We ran r2SCAN+rVV10 on tetragonal Ba$_2$Bi$_2$OYb$_2$ (#139) and found that its calculated band gap is 0.00 eV.
When tetragonal AgC$_2$Na (#123) is calculated with r2SCAN+rVV10, the calculated band gap is 1.02 eV.
When Au4In3Sn5 (P21) is calculated with r2SCAN, the calculated band gap is 0.00 eV.
We ran DD-RSH-CAM with spin-orbit coupling on orthorhombic Br$_3$CsPb (#62) and found that its calculated band gap is 2.33 eV.
We ran evGW0 on monoclinic LiO$_4$RbW (#9) and found that its calculated band gap is 7.78 eV.
When monoclinic InKS$_6$Sn$_2$ (#8) is calculated with G0W0 with spin-orbit coupling, the calculated band gap is 3.08 eV. Experimentally, InKS6Sn2 (trigonal, R-3m) has a band gap of 2.17 eV.
We ran GW (G0W0@r2SCAN) on KZnP (P63/mmc) (start: r²SCAN) and found that its calculated band gap is 1.94 eV.
When rhombohedral Al$_2$BaH$_8$ (#166) is calculated with HSE06, the calculated band gap is 4.85 eV.
We ran r2SCAN on monoclinic AuBiSb (#5) and found that its calculated band gap is 0.00 eV.
We ran r2SCAN on cubic Ag$_3$HfKS$_4$ (#215) and found that its calculated band gap is 1.70 eV.
We ran HSE06 on orthorhombic Cl$_2$O$_2$W (#26) and found that its calculated band gap is 3.26 eV. Experiment gives Cl2O2W (Cc) a band gap of 2.8 eV (UV-vis diffuse reflectance).
When sinhalite (AlBMgO$_4$) is calculated with HSE06, the calculated band gap is 8.25 eV.
We ran PBE on hexagonal HHfV$_2$ (#194) and found that its calculated band gap is 0.00 eV.
When Cs2PdBr2Cl3 (P4/mmm) is calculated with HSEsol, the calculated band gap is 1.64 eV.
We ran r2SCAN on orthorhombic B$_2$MgO$_4$ (#20) and found that its calculated band gap is 7.05 eV.
We ran HSE06 on trigonal Cu$_3$ScSe$_3$ (#162) and found that its calculated band gap is 1.66 eV.
When cubic Rb$_2$Sr$_2$Te$_3$ (#199) is calculated with r2SCAN+rVV10, the calculated band gap is 2.67 eV.
We ran r2SCANh on cubic MgS (#216) and found that its calculated band gap is 4.73 eV.
We ran r2SCAN+rVV10 on cubic LaRhSe (#198) and found that its calculated band gap is 0.45 eV.
We ran r2SCAN+rVV10 on CsCoCl4 (P21/c) and found that its calculated band gap is 1.68 eV.
When TlInSi2Se6 (P1) (start: r²SCAN) is calculated with GW (G0W0@r2SCAN), the calculated band gap is 3.60 eV.
We ran G0W0 with spin-orbit coupling on orthorhombic As$_3$Ca$_3$Ga (#62) and found that its calculated band gap is 1.26 eV.
When orthorhombic MnO$_3$Ru (#62) is calculated with r2SCAN+U, the calculated band gap is 0.00 eV.
When tetragonal BrN$_3$Rb$_2$ (#127) is calculated with r2SCAN+rVV10, the calculated band gap is 4.50 eV.